When ZnBe2Te3 in Cmc2_1, no. 36 is calculated with r2SCAN+rVV10, the V/N is 24.1 Å³ per atom.

We ran r²SCAN on Hf2Te5 in P2_1/m, no. 11 and found that its magnetic moment is 0.00 μ_B/atom.

When Al3SbAs2 in Imm2, no. 44 is calculated with r2SCAN+rVV10, the theoretical VBM–CBM gap is 1.31 eV.

When BeP2N4 in Fd-3m is calculated with HSE06, the V/N is 7.5 Å³ per atom.

We ran r²SCAN on Th3Ni3Bi4 in I-43d and found that its magnetic moment is 0.00 μ_B/atom.

We ran r2SCAN+DMFT at 600 K with a fixed double counting on Fe7CoRh6 in R-3, no. 148 (double counting: fixed, bands: r2scan, kelvin: 600) and found that its magnetic-ion contribution to the states at the poorer edge of the DMFT gap (0 if there is no gap or a wide band sets it) is 0.00 % and its site-averaged persistent magnetic moment μ_Fe in DMFT is 2.74 Bohr magnetons.

We ran r2SCAN+rVV10 on BaV2S5 in Pmmn, no. 59 and found that its magnetic moment is 0.00 μ_B/atom.

We ran r²SCAN on Y12FeCo4Pb(011) in Immm, no. 71 and found that its surface energy is 1.12 J/m^2.

When Mn4CuAl4Ge(120) in P4/m, no. 83 is calculated with r²SCAN, the work function φ is 4.44 eV.

We ran r²SCAN on Cs2Se2O7 in P1, no. 1 and found that its density is 3.57 g cm⁻³ and its cohesive energy per atom is 3.59 eV atom⁻¹.

We ran r2SCAN+U on Ge2MoO6 in I4_1md, no. 109 and found that its magnetic moment is 0.00 μ_B/atom.

We ran r2SCAN+rVV10 on C9S in C2/m, no. 12 and found that its formation energy is 0.14 eV atom⁻¹.

When YMnTe3 in P2/m, no. 10 is calculated with HSE06+D3, the theoretical VBM–CBM gap is 0.56 eV.

When ZnGe2(NH3)2(CH3)2SeS3 in P1, no. 1 is calculated with HSE06, the V/N is 13.9 Å³ per atom.

We ran r²SCAN on Zn3Be3Se4S2 in P1, no. 1 and found that its density is 4.45 g cm⁻³, its decomposition energy ΔE_d (compound minus competing phases) is 47 meV atom⁻¹ and its cohesive energy per atom is 3.59 eV atom⁻¹.

We ran r²SCAN on CaCdVO3Te in P2_1, no. 4 and found that its theoretical minimum direct band gap is 1.37 eV.

We ran r2SCAN+U on ErNi2ScO5 in P2_1/c, no. 14 and found that its density is 7.09 g cm⁻³ and its decomposition energy ΔE_d (compound minus competing phases) is 43 meV atom⁻¹.

We ran HSE06 on pseudowollastonite-type BaGeO3 in C2/c, no. 15 and found that its O2 release energy is 5.96 eV per molecule and its mass loss as O2 in the first decomposition step is 6.2 %.

When Sr3WTe5 in Pmmm is calculated with r²SCAN (remark: the magnetic order is undecided), the magnetic moment is 0.00 μ_B/atom.

When YCu3O3 in Pnna, no. 52 is calculated with HSE06, the V/N is 13.7 Å³ per atom.

We ran r²SCAN on Mn3CoIr24 in R-3m, no. 166 and found that its spin-spiral stabilization energy relative to the most stable collinear configuration is 0.0 meV per magnetic atom, its spin rotation per unit length along the spiral propagation direction is 0 ° per nm and its deviation from collinearity of the nearest mutually rotated spins in the spin spiral is 0.00 degrees.

When Cu2AtI in I-42d is calculated with r²SCAN, the magnetic moment is 0.00 μ_B/atom.

We ran r²SCAN on Na2Mg3Pb2(211) in Ibam, no. 72 and found that its surface energy is 0.45 J/m^2.

When Bi2Ni2S5 in C2/m, no. 12 is calculated with r2SCAN+rVV10, the V/N is 19.9 Å³ per atom.

We ran r²SCAN on MnOs2B2 in P-3m1 and found that its G-modulus is 153 GPa and its Young's modulus (Y) is 379 GPa.

When Lu2Ni9Al(100) in Cmmm, no. 65 is calculated with r²SCAN, the surface energy is 2.14 J/m^2.

We ran HSE06 on SrCu2O2 in I4_1/amd, no. 141 and found that its theoretical VBM–CBM gap is 3.12 eV. As measured, SrCu2O2 (I41/amd) has a band gap of 3.3 eV (298 K).

When LiAgFeNbO5 in Cmc2_1, no. 36 is calculated with r²SCAN, the V/N is 12.1 Å³ per atom.

We ran r²SCAN on ThNbB4 in Cmmm and found that its density is 8.63 g cm⁻³, its cohesive energy per atom is 6.85 eV atom⁻¹ and its DOS at E_F is 0.263 per eV per atom.

We ran HSE06 on Na2MgSc2Te5 in C2/m, no. 12 and found that its theoretical VBM–CBM gap is 1.46 eV.

When TiRhAs in Pnma, no. 62 is calculated with r2SCAN+rVV10, the V/N is 14.8 Å³ per atom. When TiRhAs (Pnma) is measured, the volume is 14.88 Å³/atom (diffraction).

When Cu2NbO4F in P2_1/c, no. 14 is calculated with r²SCAN, the formation energy is -1.90 eV atom⁻¹.